Computed values

zinc antimonate [#136] | derived from HSE06 and from r2SCAN's bands fitted to HSE06's (with spin-orbit coupling) | calculated SOC-corrected band gap 2.77 eV; vs experiment: band gap 3.35 eV (powder, UV-vis diffuse reflectance)
FeNiSi4 [#141] | r2SCAN | rigidity modulus 73 GPa | Young's modulus of elasticity 194 GPa
Sc2HfIr4Al [#166] | PBEsol | mass density 13.97 g/cm^3 | E_compound − E_competing phases 45 meV atom⁻¹ | DOS(E_F) 0.79 per eV per atom
WOF6 [#8] | r2SCAN+U+rVV10 | bulk modulus B_0 11 GPa
TiO(SeO3) [#12] | r2SCAN | high-frequency dielectric constant 4.79
ScHfN2 [P4/mmm] | r2SCAN | 300 K resistivity of 8-nm-wide square nanowires calculated with the r²SCAN functional 19.0 μΩ cm
MnPtO4 [P21/c] | r2SCAN+U | mass density 8.12 g/cm^3 | E_compound − E_competing phases 36 meV atom⁻¹
(1-10) Y8CoAl7W8O48 surface [#1], spin-restricted | r2SCAN+rVV10 | surface formation energy 1.67 J m⁻²
(11-23) Sc2WB6 surface [#166] | r2SCAN | electron work function 4.20 eV
Cu3GaS4 [#17] | r2SCAN | difference in %R between polarizations (λ = 633 nm) 3 points | mean imaginary relative permittivity ε″ due to interband transitions in the 800–2500 nm range 12.7 | ⟨σ_abs⟩/V over the 700–1350 nm band for a small sphere in H₂O 35.4 μm² per μm³ | ⟨σ_abs⟩/V over the 400–700 nm band for a small sphere in H₂O 6.3 μm² per μm³
Au7InGa3Rh3O14 [#146] | r2SCAN | magnetic moment 0.00 μB per atom
In2GaAlSiTe4 [#164] | r2SCAN+rVV10 | magnetic moment 0.00 μB per atom
TlCa2SbO6 [#14] | r2SCAN+rVV10 | bulk modulus B_0 145 GPa
Pt13V8O42 [C2/m], temperature: 300, grain: 50 | Boltzmann equation in r2SCAN+U | mean phonon Γ/ω at 300 K (r2SCAN+U BTE) 1.04 %
TlAgZn2As2Se6 [I222], (110) surface | r2SCAN (remark: may be polar) | surface formation energy 0.42 J m⁻²
Lu2W3O12 [Pbcn] | r2SCAN | rigidity modulus 20 GPa | Young's modulus of elasticity 50 GPa
ScRu2Ge2 [Pbcm] | r2SCAN | V/N 15.6 Å³/atom
FeCoBe6 [Fm-3m] | r2SCAN | magnetic moment 0.45 μB per atom
PtVO4 [#113] | r2SCAN+U | bulk modulus B_0 262 GPa
CaPbSnTe3 [Imm2] | r2SCAN+rVV10 | magnetic moment 0.00 μB per atom
chalcopyrite MgSiP2 [I-42d], temperature: 300 | Boltzmann equation in r2SCAN | directionally averaged lattice contribution to the thermal conductivity at 300 K (DFT, r2SCAN) 26.4 W/m-K | lowest principal lattice thermal conductivity at 300 K from the phonon Boltzmann equation with r2SCAN force constants 26.03 W/m-K | κ_L anisotropy (max/min) at 300 K from the r²SCAN phonon BTE 1.02 | average frequency-normalised phonon linewidth at 300 K (Boltzmann transport, r2SCAN) 0.58 % | coherence fraction κ_C/(κ_P + κ_C) at 300 K from r2SCAN BTE calculations 0.86 %
Co3Ge7 [#229] | r2SCAN | bulk modulus B_0 139 GPa
monoclinic tungsten(IV) oxide [#14] | r2SCAN+U (remark: the magnetic order is undecided) | magnetic moment 0.00 μB per atom
ferberite (iron(II) tungstate) | r2SCAN | E_compound − E_competing phases -8 meV atom⁻¹